| crystal | symmetry | system | functional | remark | result | lab value |
|---|---|---|---|---|---|---|
| Ga3AlAs4 | P3m1 | +2.4% uniaxial strain along [0001] | SevenNet-0+D3(BJ) (machine-learned potential) | without LO-TO splitting | highest phonon wavenumber at q = 0 (without LO–TO splitting) 305 1/cm | - |
| Mg1 O8 P2 Si1 | Amm2 | - | MACE-MPA-0+D3(BJ) (machine-learned potential) | without LO-TO splitting | highest phonon wavenumber at q = 0 (without LO–TO splitting) 1229 1/cm | - |
| Li4SrCS | P-6m2 | - | SevenNet-l3i5 (machine-learned potential) | - | formation enthalpy -0.18 eV per atom | - |
| Mg<sub>6</sub>CdZnSe<sub>8</sub> (magnesium cadmium zinc selenide) | Cmmm | - | r2SCAN | - | m<sub>e</sub>* 0.27 m_0 | - |
| intermetallic Au<sub>5</sub>CuSn<sub>2</sub> | Pmm2 | - | LDA | - | density of states within about 0.2 eV of the Fermi energy 0.297 states/eV per atom | - |
| SrAl<sub>2</sub>ZrO<sub>6</sub> (strontium aluminum zirconium oxide) | I-42m | - | rigid-ion Morse (force field) | - | volume 10.3 Å^3/atom | - |
| Hf<sub>3</sub>TiO<sub>8</sub> (hafnium titanium oxide) | P2/m | - | MACE-MPA-0 (machine-learned potential) | - | volume 12.2 Å^3/atom | - |
| LaGaO3 | Imma | +1.5% uniaxial strain along [001] | MACE-MPA-0+D3(BJ) (machine-learned potential) | - | volume 12.0 Å^3/atom | unstrained LaGaO3 (Pnma): volume = 11.74 Å³/atom (diffraction) |
| TiNbSi<sub>4</sub> (titanium niobium silicide) | F222 | -0.75% biaxial strain parallel to (001) | PET-OMat-S (machine-learned potential) | - | volume 14.3 Å^3/atom | - |
| Cd3 Se2 Te4 Zn3 | P3m1 | - | SevenNet-0 (machine-learned potential) | - | volume 30.7 Å^3/atom | - |
| Al1 As2 B1 | P-6m2 | - | PBE+D3(BJ) | - | volume 21.0 Å^3/atom | - |
| O6 Si2 Sn1 | C2 | (001) biaxial strain, ε<sub>∥</sub> = -2.4%, ε<sub>⊥</sub> = 0 | SevenNet-0+D3(BJ) (machine-learned potential) | - | strain energy per atom 3.856 meV atom⁻¹; ⟨σ<sub>∥</sub>⟩ (tension positive) -1.938 GPa | - |
| Pb<sub>2</sub>ZrRuO<sub>6</sub> (lead zirconium ruthenium oxide) | P4/mmm | - | LAK | doubtful: it includes the strain energy of another functional's geometry | formation enthalpy -2.03 eV per atom | - |
| La2Ti2O7 | Cmc21 | +3.6% shear strain between [010] and [100] | HSE06 | - | calculated energy gap 4.45 eV | unstrained La2Ti2O7 (P21): optical gap = 4.0 eV |
| SrZrGaSb (strontium zirconium gallium antimonide) | Amm2 | - | SevenNet-0 (machine-learned potential) | doubtful: it relaxed to a cell whose proportions differ from the given one's by over 8% | shear modulus (VRH average) 17.85 GPa; Young's modulus (Voigt–Reuss–Hill average) 48.51 GPa; polycrystalline Poisson's ratio ν (Hill average) 0.359; aggregate compressional wave velocity V<sub>P</sub> 3.848 km/s; transverse elastic wave velocity in the polycrystal 1.804 km/s; Debye temperature from elastic wave velocities 199.0 K | - |
| ScGe2SbSe5 | P3m1 | - | LDA | - | directionally averaged hole effective mass (harmonic mean) 0.945 m_0 | - |